Calculated properties

PbSnS3 [Pnma], temperature: 300 by PET-MAD, anharmonic (SCPH), on a structure that the potential relaxed and DFT didn't → lowest static frequency in the superlattice at 300 K by SCPH in a learned potential 18 cm⁻¹, static frequency of the softest mode that doubles the cell at 300 K by SCPH in a learned potential 18 cm⁻¹, anharmonicity σ, with zero-point motion, at 300 K by SCPH in a learned potential 0.25, vibrational free energy at 300 K by SCPH in a learned potential -27.2 meV per atom, temperature from which it is stable by SCPH in a learned potential 0.0 K
Ba2OI2 [Ibam] by r2SCAN+rVV10 → energy of formation -2.5 eV/atom
B1 SrTe by an optimally tuned hybrid with spin-orbit coupling → calculated band gap 2.8 eV; vs experiment: smallest direct gap = 3.6 eV (optical spectroscopy)
Zr2Al3 [No. 43] by r2SCAN meta-GGA → phonon-limited resistivity at 300 K 36 μΩ cm
Tl4HgI6 [No. 128] by r2SCAN+rVV10 → largest Brillouin figure n⁷p²/ρv 2901.3 10⁻⁹ m² s/kg, change of the mean refractive index with pressure 98.83 10⁻³ per GPa, largest stress-optic coefficient 75.4 per TPa, largest acousto-optic figure of merit for longitudinal sound 479.06 10⁻¹⁵ s³/kg
CaB2O4 [C2] by r2SCAN meta-GGA → static permittivity 8
Pd2CuAl3 [No. 164] by r2SCAN meta-GGA → share of sunlight that a flat surface absorbs 33 %, plasmonic quality −ε1/ε2 at 633 nm 0.11, reflectance at 633 nm 43 %, transmittance of daylight through a film 10 nm thick 36 %, contrast of the reflectance between polarisations at 633 nm 6 points, mean ε2 of the transitions between bands from 800 to 2500 nm 22.6
ICl [No. 14] by r2SCAN+rVV10 → density 4.04 g/cm³, energy above competing phases -5 meV/atom, cohesive energy 1.63 eV/atom; vs experiment: density = 3.86 g/cm³ (293 K, approximate)
LiZnPS4 [No. 82] by r2SCAN+rVV10, averaged at 300 K → mean hole mass 1.11 mₑ
RbLiHfTe3 [No. 63] by r2SCAN meta-GGA → volume 32 Å³/atom
Pb2MgF6 [No. 41] by r2SCAN meta-GGA → electronic permittivity 3.09, lowest optical vibration at Γ -40 cm⁻¹, highest vibration at Γ, with the longitudinal shift 542 cm⁻¹
Li7Sr4Pt4Al8 [No. 166] by r2SCAN meta-GGA → calculated band gap 0.0 eV
Pb2GeCl6 [No. 19] by HSE06 hybrid DFT → calculated band gap 4.5 eV
MnP-type NiSi [Pnma] by DFT (PBEsol) → resistivity at 300 K of a square wire 8 nm wide 16.9 μΩ cm
Cs4PtH4 [No. 139] by r2SCAN meta-GGA → energy of formation -0.3 eV/atom
GaZr2GeTe2 [No. 115] by r2SCAN meta-GGA → density 7.36 g/cm³, energy above competing phases 26 meV/atom, cohesive energy 4.62 eV/atom, states at Fermi level 0.20 per eV per atom
LaAlSi2 [No. 164] by r2SCAN+rVV10 → net moment 0.0 μB/atom
RbTl2Cr3O12 [C2/m] by r2SCAN+rVV10 → net moment 0.0 μB/atom
Y4IrI5 [C2/m] by DFT (PBEsol) → net moment 0.0 μB/atom
rock-salt NbC [Fm-3m] by DFT (PBEsol) → rise of pressure for each kelvin at fixed volume and 300 K by PBEsol 5.37 MPa/K
CsGa2F7 [P4/mmm] by HSE06 hybrid DFT → calculated least direct gap 7.65 eV
Na2(N3)Cl [No. 166] by r2SCAN meta-GGA → volume 17 Å³/atom
ScCr2Ga [No. 225] by r2SCAN+rVV10 → calculated band gap 1.0 eV
SrTiTeO6 [No. 149] by HSE06 hybrid DFT → calculated band gap 4.3 eV